Simulation summary

With PET-OMat-S (machine-learned potential), we obtain for 2H delafossite copper(I) gallium oxide an atomic volume of 11.4 Å³/atom. Experimentally, CuGaO2 (R-3m) has a volume of 11.32 Å³/atom (diffraction).
With PBEsol, we obtain for ordered CdS0.5Te0.5 (space group R3m, no. 160) an atomic volume of 29.3 Å³/atom.
Calculations on wurtzite CdS (space group P63mc) with PBEsol yield an atomic volume of 24.7 Å³/atom. Measurements on it find a volume of 25.12 Å³/atom (diffraction).
Calculations on Sc3BPb (space group Pm-3m, no. 221) with LDA yield an atomic volume of 19.1 Å³/atom. Measurements on Sc3BPb (Pm-3m) find a volume of 19.75 Å³/atom (diffraction).
With PET-MAD-S 1.6 (machine-learned potential), we obtain for Pb2MgSe2Te (space group I4/mmm) an atomic volume of 28.5 Å³/atom.
Calculations on rocksalt barium monoselenide (space group Fm-3m, no. 225) (uniaxially strained by -2% along [111]) with PET-OMat-S (machine-learned potential) yield an atomic volume of 37.1 Å³/atom. Measurements on unstrained BaSe (Fm-3m) find a volume of 35.94 Å³/atom (diffraction).
With LDA, we obtain for ZnIn2Se4 (space group I-4) an atomic volume of 25.7 Å³/atom. As measured, it has a volume of 26.60 Å³/atom (diffraction).
With r²SCAN, we obtain for RuIrCuAl (space group P4mm, no. 99) an atomic volume of 13.1 Å³/atom.
With r²SCAN, we obtain for zincblende zinc monosulfide (space group F-43m, no. 216) (uniaxially strained by +1% along [110]) an atomic volume of 19.6 Å³/atom. Measurements on unstrained ZnS (F-43m) find a volume of 20.51 Å³/atom (diffraction).
With PBE, we obtain for Ba3PbSe4 (space group Pm-3m) an atomic volume of 35.3 Å³/atom.
Calculations on aurostibite (gold diantimonide) with PBE yield an atomic volume of 26.0 Å³/atom. When it is measured, the volume is 24.60 Å³/atom (diffraction).
Calculations on tetragonal PbTiO3 (space group P4mm) with PBEsol yield an atomic volume of 12.6 Å³/atom. In experiments on it, the volume is 12.63 Å³/atom (diffraction).
Calculations on InAl2P3 (space group I-4m2) with PBEsol yield an atomic volume of 22.0 Å³/atom.
Calculations on Ti2HfCN2 (space group P3m1, no. 156) with PBEsol yield an atomic volume of 10.3 Å³/atom.
With r²SCAN, we obtain for IrPd (space group P4/mmm) an atomic volume of 14.5 Å³/atom.
With PBE+D3, we obtain for 2H-stannic sulfide (external pressure of 0.5 GPa) an atomic volume of 22.8 Å³/atom.
Calculations on bcc vanadium metal ((110)-plane biaxial strain: +1.5%) with r²SCAN yield an atomic volume of 13.3 Å³/atom. Measurements on unstrained V (Im-3m) find a volume of 13.88 Å³/atom (diffraction).
With PET-OMat-S (machine-learned potential), we obtain for TiRh3 (space group Pm-3m, no. 221) an atomic volume of 14.2 Å³/atom. In experiments on TiRh3 (Pm-3m), the volume is 13.96 Å³/atom (diffraction).
Calculations on LiPt (space group P-6m2, no. 187) with PBE yield an atomic volume of 14.1 Å³/atom. Experiment gives it a volume of 13.62 Å³/atom (diffraction).
With PBEsol, we obtain for potassium lanthanum sulfide (space group R-3m, no. 166) an atomic volume of 28.2 Å³/atom. When it is measured, the volume is 28.79 Å³/atom (300 K, diffraction).
Calculations on CaC2-I (space group I4/mmm) (+3% uniaxial strain along [110]) with PBEsol+D3 yield an atomic volume of 15.7 Å³/atom. As measured, unstrained CaC2 (P-1) has a volume of 16.32 Å³/atom (diffraction).
With PET-OMAD-S (machine-learned potential), we obtain for zincblende Si0.5Ge0.5 an atomic volume of 21.2 Å³/atom.
Calculations on alpha-Mg3Bi2 (space group P-3m1) with PBE yield an atomic volume of 28.5 Å³/atom.
Calculations on half-Heusler HfNiSn (space group F-43m) with PBE yield an atomic volume of 19.1 Å³/atom. As measured, HfNiSn (F-43m) has a volume of 18.76 Å³/atom (diffraction).
With PBE, we obtain for ordered In0.5Ga0.5Sb (space group P4/mmm, no. 123) an atomic volume of 27.2 Å³/atom.
With PBEsol, we obtain for CsCl-type ScAu an atomic volume of 18.8 Å³/atom. In the lab, ScAu (Pm-3m) shows a volume of 19.14 Å³/atom (diffraction).
Calculations on HfZrCN (space group P4/mmm, no. 123) with r²SCAN yield an atomic volume of 12.3 Å³/atom.
Calculations on ordered Ga0.5Al0.5N (space group R3m, no. 160) with PET-OMAD-S+D3(BJ) (machine-learned potential) yield an atomic volume of 10.7 Å³/atom.
Calculations on tin monoarsenide (space group I4mm, no. 107) with r²SCAN yield an atomic volume of 24.9 Å³/atom.
With EAM (force field), we obtain for C15 ZrMo2 ((001)-plane biaxial strain: -2.4%) an atomic volume of 17.6 Å³/atom. Experiment gives unstrained ZrMo2 (Fd-3m) a volume of 18.20 Å³/atom (diffraction).
Calculations on anatase (titanium(IV) oxide) ((001)-plane biaxial strain: +1%) with PBEsol yield an atomic volume of 11.4 Å³/atom. As measured, unstrained TiO2 (I41/amd) has a volume of 11.36 Å³/atom (diffraction).
Calculations on CuAu-ordered Ga0.5Al0.5As (space group P-4m2, no. 115) with PBEsol yield an atomic volume of 22.8 Å³/atom.